1. Mo2S3Se (P3m1): DFT-PBEsol calculated smallest valence-to-conduction band gap at the same k-point 1.335 eV
2. cubic Pb<sub>2</sub>ZrTiO<sub>6</sub> (lead zirconate titanate 50/50) (Fm-3m): AM05 calculated smallest valence-to-conduction band gap at the same k-point 2.486 eV
3. tetragonal NaSbHf<sub>2</sub>O<sub>6</sub> (I-42m): DFT-PBE calculated smallest valence-to-conduction band gap at the same k-point 1.888 eV
4. orthorhombic ordered Si<sub>0.5</sub>Ge<sub>0.5</sub>O<sub>2</sub> (Cmmm), -0.75% (001) biaxial strain: GW (G₀W₀@PBE) calculated smallest valence-to-conduction band gap at the same k-point 5.676 eV
5. rhombohedral ordered Mg<sub>0.5</sub>Cd<sub>0.5</sub>S (R3m): HSE06@PBE calculated smallest valence-to-conduction band gap at the same k-point 2.764 eV
6. Pb2TiSnO6 (P4mm): vdW-DF-C09 calculated smallest valence-to-conduction band gap at the same k-point 2.186 eV
7. TiWO5 (C2): mBJ calculated smallest valence-to-conduction band gap at the same k-point 3.174 eV
8. titanium zirconium sulfide TiZr<sub>2</sub>S<sub>6</sub>, isolated sheet, in-plane uniaxial ε = -2.4%, ⊥ shortest lattice translation: LDA (VWN) calculated smallest valence-to-conduction band gap at the same k-point 0.417 eV
9. ordered W<sub>0.5</sub>Mo<sub>0.5</sub>Se<sub>2</sub>, isolated sheet, in-plane strain: +1%, biaxial: hybrid DFT (HSE06) calculated smallest valence-to-conduction band gap at the same k-point 1.850 eV
10. cubic BaZrO3 (Pm-3m): HSE06@PBE calculated smallest valence-to-conduction band gap at the same k-point 5.248 eV; vs measured: smallest direct gap 4.89 eV (cubic perovskite, UV-visible transmittance)
11. tetragonal lanthanum yttrium aluminum oxide LaYAl<sub>2</sub>O<sub>6</sub> (P4/mmm): DFT-PBE calculated smallest valence-to-conduction band gap at the same k-point 3.553 eV
12. monoclinic yttrium indium aluminum nitride YIn<sub>2</sub>Al<sub>2</sub>N<sub>5</sub> (Cm), +2% [010] uniaxial strain: mBJ calculated smallest valence-to-conduction band gap at the same k-point 2.339 eV